DFT results

PET-OMAD-S (machine-learned potential) run on trigonal MgIn2HfO6 (space group P-3m1, No. 164) finished: atomic volume = 12.6 Å^3/atom
PBEsol run on cubic silver (space group Fm-3m, No. 225) finished: atomic volume = 16.7 Å^3/atom [expt.: volume = 17.06 Å³/atom (diffraction)]
PET-MAD-S 1.6 (machine-learned potential) run on cubic zinc telluride (space group F-43m, No. 216) finished: atomic volume = 28.5 Å^3/atom [expt.: volume = 28.22 Å³/atom (diffraction)]
PET-OMat-S (machine-learned potential) run on rhombohedral Cd2SeTe (space group R3m, No. 160) finished: atomic volume = 33.1 Å^3/atom
PET-OMAD-S (machine-learned potential) run on rhombohedral Mg2Sn2As3 (space group R3m, No. 160) finished: atomic volume = 22.9 Å^3/atom
PET-OMat-S (machine-learned potential) run on rhombohedral Zn5Se4Te (space group R3m, No. 160) finished: atomic volume = 24.8 Å^3/atom
PBE+D3(BJ) run on monoclinic Bi4Se5Te (space group C2/m, No. 12) finished: atomic volume = 29.0 Å^3/atom
PBE run on Zr2TiC3 (space group Immm) finished: atomic volume = 12.2 Å^3/atom
GFN1-xTB (tight binding) run on monoclinic Ga3AlP3Sb (space group Cm, No. 8) finished: atomic volume = 23.6 Å^3/atom
PBEsol run on rhombohedral SnGeSeTe (space group R3m, No. 160) finished: atomic volume = 26.4 Å^3/atom
PBE run on trigonal Na3Sc3Ag6As4P2 (space group P321, No. 150) finished: atomic volume = 19.6 Å^3/atom
r2SCAN run on MgZn3O4 (space group Pm) finished: atomic volume = 11.9 Å^3/atom
r2SCAN+D3(BJ) run on orthorhombic Mg2Bi3SbO12 (space group Cmm2, No. 35) finished: atomic volume = 12.2 Å^3/atom
PET-OMat-S (machine-learned potential) run on tetragonal MgTaNbO6 (space group P-42_1m, No. 113) finished: atomic volume = 11.8 Å^3/atom
Stillinger-Weber (force field) run on ZnCd2Se2Te (space group P3m1) finished: atomic volume = 27.9 Å^3/atom
PET-OMAD-S (machine-learned potential) run on orthorhombic ZrPtGe2 (space group Pmn2_1, No. 31) finished: atomic volume = 17.3 Å^3/atom
PBE run on monoclinic Cd2SnS3 (space group P2_1/m, No. 11) finished: atomic volume = 22.1 Å^3/atom
PBE run on Ta2O5 (space group Cmmm) finished: atomic volume = 14.1 Å^3/atom [expt.: Ta2O5 (Pmmm): volume = 12.73 Å³/atom (diffraction)]
LDA run on alpha-germanium selenide finished: atomic volume = 21.2 Å^3/atom [expt.: volume = 22.57 Å³/atom (diffraction)]
PBEsol run on tetragonal NbSb5O6 (space group I4/mmm, No. 139) finished: atomic volume = 16.2 Å^3/atom
LDA run on orthorhombic vanadium(V) oxide (space group Pmmn, No. 59) (remark: doubtful: it relaxed to a cell whose proportions differ from the given one's by over 8%) finished: atomic volume = 11.6 Å^3/atom [expt.: volume = 12.91 Å³/atom (diffraction)]
PET-OMat-S (machine-learned potential) run on Ti2GeSi3 (space group C2) finished: atomic volume = 14.6 Å^3/atom
rigid-ion Morse (force field) run on trigonal MgZnO2 (space group P3m1, No. 156) finished: atomic volume = 11.8 Å^3/atom
PET-MAD-S 1.6 (machine-learned potential) run on trigonal HfTi2N3 (space group P-3m1, No. 164) finished: atomic volume = 10.3 Å^3/atom
PBEsol+D3(BJ) run on sellaite (magnesium fluoride) finished: atomic volume = 10.7 Å^3/atom [expt.: volume = 10.87 Å³/atom (diffraction)]
PBE+U run on monoclinic Li3InCo2O6 (space group C2/m, No. 12) finished: atomic volume = 9.3 Å^3/atom
MACE-MPA-0 (machine-learned potential) run on Cr3S4-type tricobalt tetraselenide finished: atomic volume = 16.4 Å^3/atom [expt.: volume = 16.29 Å³/atom (diffraction)]
PBEsol run on rhombohedral HfZrN2 (space group R-3m, No. 166) finished: atomic volume = 11.6 Å^3/atom
PET-OMAD-S (machine-learned potential) run on trigonal In5GaN6 (space group P31m, No. 157) finished: atomic volume = 14.8 Å^3/atom
PBE run on B2 nickel monoaluminide (space group Pm-3m, No. 221) finished: atomic volume = 12.2 Å^3/atom [expt.: volume = 11.96 Å³/atom (diffraction)]
MACE-MPA-0 (machine-learned potential) run on bcc Fe (space group Im-3m) finished: atomic volume = 11.9 Å^3/atom [expt.: volume = 11.64 Å³/atom (10 K, diffraction)]
PET-OMat-S (machine-learned potential) run on monoclinic Sn2Sb2Se5 (space group Cm, No. 8) finished: atomic volume = 29.4 Å^3/atom